Computed values

crystal  symmetry  theory  result  observed
Ca2TiTaO6  P4/mmm  DFT-PBEsol  density 5.566 g/cm³; mean distance to the nearest neighbour 2.087 Å; lattice constant a 3.920 Å; lattice constant c 7.861 Å; mean distance from the Ca site to its 12 nearest neighbours 2.782 Å  -
trigonal MgCdZnO$_{3}$  P3m1, No. 156  DFT-PBEsol  density 5.232 g/cm³; mean distance to the nearest neighbour 1.999 Å; lattice constant a 3.318 Å; lattice constant c 8.325 Å; mean distance from the O site to its 4 nearest neighbours 2.054 Å  -
monoclinic ScInS$_{2}$Se  P2/m, No. 10  DFT-PBEsol  density 4.466 g/cm³; mean distance to the nearest neighbour 2.562 Å; lattice constant a 3.852 Å; lattice constant b 3.666 Å; lattice constant c 8.126 Å; β of the conventional cell 101.1 °  -
1T-TiTe2  P-3m1  PBE+D3(BJ)  density 6.670 g/cm³; mean distance to the nearest neighbour 2.748 Å; lattice constant a 3.696 Å; lattice constant c 6.377 Å; mean distance from the Ti site to its 6 nearest neighbours 2.748 Å  density = 6.28 g/cm³, a = 3.767, c = 6.492 Å (single crystal)